Simulation summary

With PBEsol, we obtain for a sheet of ZrSHBr (remark: doubtful) an ionization potential of 6.67 eV.
With r2SCAN+rVV10, we obtain for the (11-20) surface of Zn2CdSe2Te (#156) (slab thickness = 4.2 Å) an ionization potential of 5.89 eV.
With HSE06, we obtain for a sheet of CaOBr an ionization potential of 8.28 eV.
Calculations on the (110) surface of alpha-PbO2-type titania (slab thickness = 10.5 Å) with vdW-DF-C09 yield an ionization potential of 7.16 eV. Measurements on TiO2 (P42/mnm) find an ionisation energy of 7.67 eV (single crystal, (110) face, UPS work function plus XPS valence-band edge).
With rev-vdW-DF2, we obtain for a nanosheet of Pb2CaBr6 an ionization potential of 7.17 eV.
Calculations on the (010) surface of SnBa5S6 (#12) (slab thickness = 6.6 Å) with PBEsol yield an ionization potential of 2.83 eV.
Calculations on the (001) surface of CoAsTe (#198) (slab thickness = 11.8 Å) with r2SCAN+rVV10 yield an ionization potential of 4.94 eV.
Calculations on the (100) surface of Cs4TeHI (#107) (slab thickness = 8.5 Å) with HSE06 yield an ionization potential of 2.85 eV.